Simulation summary

According to HSEsol, CsCl-type YRh has a formation energy of -1.01 eV/atom. When it is measured, the formation enthalpy is -152 kJ/mol, or -0.789 eV/atom.

According to vdW-DF-cx, RbOs2O6 (Fd-3m) has a formation energy of -1.29 eV/atom.